Calculated properties

| compound | symmetry | case | measured | theory | remark | result |
|---|---|---|---|---|---|---|
| half-Heusler ZrPdSn | - | -1.5% biaxial strain in the (111) plane | - | PBE | without LO-TO splitting | highest Γ-point phonon frequency 199 cm-1 |
| SiRu | R-3m | - | SiRu (phase not stated): formation enthalpy -67 kJ/mol (298 K) | PW91 | - | E_form -0.36 eV/atom |
| kesterite CZTSe | I-4 | - | a = 5.694, c = 11.353 Å (300 K, powder XRD), density 5.67 g/cm³ | PBE | - | cell parameter a 5.769 Å; c-axis lattice parameter 11.53 Å; crystallographic density Dx 5.429 g/cm^3; mean nearest-neighbor separation 2.469 Å; shortest Zn–X distance (X in the first shell) 2.494 Å; longest center-to-vertex distance in the Zn coordination polyhedron 2.494 Å |
| cubic antiperovskite Ca3SbN | - | -1% uniaxial strain along [110] | unstrained Ca3SbN (Pm-3m): volume 22.87 Å³/atom (diffraction) | PBEsol | - | V/N 22.0 Å³/atom |
| Pd2GeSi | Pmn21 | -0.75% biaxial strain in the (001) plane | - | LDA | - | V/N 14.8 Å³/atom |
| InAlPAs | P3m1 | -1% biaxial strain in the (0001) plane | - | PBEsol | - | lowest ω_opt(Γ) (< 0 if imaginary) 55.98 cm-1 |
| InAl3P2Sb2 | Pm | - | - | r2SCAN+D3(BJ) | doubtful: it includes the strain energy of another functional's geometry | E_form -0.33 eV/atom |
| RhCo2Cu2B2 | Pbam | - | - | PBE | - | largest atomic spin magnetic moment 0.000 μ_B |
| In5AlP6 | Cm | - | - | MACE-MPA-0 (machine-learned potential) | - | θD from elastic constants 306.6 K |
| InAl2N2As | P3m1 | - | - | revPBE+D3(BJ) | - | E_form -0.72 eV/atom |
| NiMoAl10 | P312 | -1.5% biaxial strain in the (0001) plane, other dimensions held | - | AM05 | - | DOS within ~0.4 eV of EF 0.481 states/eV per atom; E(ε) − E(0) 5.975 meV/atom; mean in-plane stress σ∥ (positive = tensile) -4.592 GPa |
| La2YAl3O9 | P4/mmm | - | - | PBEsol | doubtful | hole effective mass (harmonic mean over directions) 1.387 mₑ |